First-principles data

Na3B4N5 (P-6) | r2SCAN | volume 13.1 Å³ per atom
cubic Lu2FeNi3Al2 intermetallic (Pn-3m) | r2SCAN | formation energy -0.38 eV per atom
cubic ScCo3C (scandium cobalt carbide) (Pm-3m), compare: mixture | BEEF-vdW | formation energy in BEEF-vdW -0.236 eV per atom | spread of the formation energy over BEEF-vdW's ensemble 0.097 eV per atom | spread of the energy above the mixture of its competing phases 57 meV per atom | share of the ensemble in which it lies below the mixture of its competing phases 55 %
EuSO4 (R3m) | r2SCAN+U, with Eu²⁺ and U = 5 eV | band gap with the 4f electrons by r2SCAN+U 4.07 eV
FeCuAl2 (Fm-3m) | r2SCAN | magnetic moment 0.00 μB per atom
hexagonal Mg3SbAs (P6_3mc) | r2SCAN+rVV10 | calculated least direct gap 2.07 eV
CsIF6 (R-3) | PBE | volume 21.7 Å³ per atom
monoclinic K2CaSnO4 (potassium calcium tin oxide) (C2/m) | derived from G0W0 with the Bethe-Salpeter equation (from r2SCAN) | calculated mismatch between the optical gap and 3.9 eV 0.28 eV
tetragonal NpRh2As2 (neptunium rhodium arsenide) (P4/nmm) | PBE | largest atomic moment 3.68 μB | magnetisation 0.00 T | size of the spin polarisation at Fermi level 0.0 % | lead of parallel spins over the best other order -43 meV per magnetic atom
MgIrZn2 (Fm-3m) | r2SCAN | shear modulus 37 GPa | Young's modulus 102 GPa
hexagonal Y6PtAs2 (yttrium platinum arsenide) (P-62m) | r2SCAN | density 6.40 g/cm³ | cohesive energy 5.06 eV/atom | states at Fermi level 0.557 per eV per atom
monoclinic Cu4O4F (C2/c) | r2SCAN | density 5.54 g/cm³ | cohesive energy 3.93 eV/atom | states at Fermi level 0.154 per eV per atom
hexagonal Zr3Ti3RuZn2 intermetallic (P-62m) | r2SCAN | formation energy -0.24 eV per atom
rhombohedral Cd2Ni3F12 (cadmium nickel fluoride) (R-3) | r2SCAN+U | density 4.93 g/cm³ | energy above competing phases 10 meV/atom
NpNi (Fd-3m), no spin | r2SCAN | volume 14.1 Å³ per atom
NaAlSiS4 (I-4) | PBEsol, harmonic | lowest optical phonon at Γ (negative if imaginary) by PBEsol -30 cm⁻¹ | highest phonon at Γ without the LO shift by PBEsol 558 cm⁻¹ | lowest phonon among the waves that double the cell (negative if imaginary) by PBEsol -40 cm⁻¹ | most imaginary phonon (negative, or 0 if there is none) by PBEsol -40 cm⁻¹ | top of the phonon spectrum by PBEsol 574 cm⁻¹
rhombohedral Ta5W2Re2Sn intermetallic (R-3m) | r2SCAN | bulk modulus 250 GPa
tetragonal Ta2Si (tantalum silicide) (P4/nmm) | PBE | magnetic moment 0.00 μB per atom
Mg2PtO4 (Cmmm) | HSE06 | calculated least direct gap 3.70 eV
NaAuO2 (C2/m) | PBE | magnetic moment 0.00 μB per atom
CdNi2F7 (C2/c) | r2SCAN+U | energy above competing phases 35 meV/atom
spinel CaFe2O4, compare: mixture | RPBE against the same mixture | energy in RPBE above the mixture of its competing phases 108 meV per atom
tetragonal PbTeO3 (P4_1) | r2SCAN | volume 17.2 Å³ per atom; vs experimental value: PbTeO3 (C2/c): volume 17.79 Å³/atom (diffraction)
tetragonal SrCa2BN3 (P4/mmm) | r2SCAN | formation energy -1.17 eV per atom